Calculated properties

crystal & symmetry & system & experiment & theory & remark & result \\
\hline
CoMoSiGe & Pmm2 & - & - & PET-OMat-S (machine-learned potential) & without LO-TO splitting & highest optical phonon frequency at Γ 375 1/cm \\
W$_{3}$NbS$_{7}$Se & Cm & +2% strain applied along the [100] axis & - & PBE+D3(BJ) & - & average volume per atom 18 Å3/atom \\
W2Mo2STe7 & Pm & +2% uniaxial strain along [100] & - & rev-vdW-DF2 & doubtful & direction-averaged hole mass m$_{h}$ (harmonic mean) 1.911 m0 \\
Ca2LaCP & P4mm & -1.5% biaxial strain in the (001) plane & - & LAK & - & computed energy gap 0.2 eV \\
chalcopyrite MgSiAs2 & I-42d & - & - & r²SCAN & - & Θ$_{D}$ (elastic) 348.5 K \\
BiLiBr$_{4}$ & - & 2D form, under an in-plane biaxial strain of -0.5% & - & DFT-LDA & - & conduction band minimum below the vacuum level 4.9 eV \\
Fe2Co3Cu3 & P4mm & - & - & r²SCAN & - & magnetic moment 1.4 Bohr magnetons per atom \\
SnCd$_{3}$Sc$_{2}$O$_{8}$ & Cm & +3% strain applied along the [001] axis & - & revTPSS & - & electron effective mass m* 0.30 m0 \\
LiNaS$_{2}$ & P6$_{3}$/mmc & - & - & PBEsol+D3(BJ) & doubtful & direction-averaged hole mass m$_{h}$ (harmonic mean) 0.840 m0 \\
Zn$_{5}$MgSe$_{3}$Te$_{3}$ & P3m1 & in the CdZn$_{5}$Se$_{3}$Te$_{3}$ lattice & - & GGA-PBEsol & - & B$_{0}$ 51 GPa \\
MgCd$_{2}$S$_{3}$ & I$\bar{4}$m2 & in the Cd$_{2}$MgSe$_{3}$ lattice & - & HSE06@PBE & - & computed E$_{g}$ (direct) 2.277 eV \\
CuPt-ordered In2AsSb & R3m & - & InAs0.50Sb0.50 (alloy, zinc blende, F-43m): band gap = 0.11 eV (film, 5 K, magneto-infrared transmission) & LAK & - & computed energy gap 0.0 eV \\
SnGe$_{3}$S$_{2}$Se$_{2}$ & - & 2D form & - & GGA-PBEsol & doubtful & conduction band minimum below the vacuum level 3.6 eV \\
MoW$_{3}$S$_{8}$ & P$\bar{6}$m2 & - & Mo0.25W0.75S2 (alloy, P63/mmc): optical gap = 1.9 eV (1 layer, reflectance contrast at room temperature) & HSE06@PBE & - & computed energy gap 1.4 eV \\
SiGe & P6$_{3}$/mmc & - & - & revPBE & doubtful: it includes the strain energy of another functional's geometry & relative total energy (Cm phase taken as zero) 349.5 meV atom⁻¹ \\
VCaNaF$_{6}$ & P$\bar{3}$1c & - & - & r²SCAN & - & largest on-site spin moment 1.850 μ_B \\